Calculated properties

compound; symmetry; case; functional; result; experimental value
ZnW2O6; P42/mnm; -; r2SCAN meta-GGA; volume per atom 11 Å³ per atom; -
Rb2NaYbF6; Fm-3m; -; HSE06 hybrid DFT; "theoretical direct band gap 6.77 eV; ρ 4.56 g/cm^3"; -
K2TlGdO4; R-3m; -; r2SCAN meta-GGA; formation energy per atom -2.0 eV/atom; -
Sn; I-42d; ISPIN = 1; r2SCAN meta-GGA; volume per atom 32 Å³ per atom; Sn (I41/amd): volume 27.06 Å³/atom (298 K, diffraction)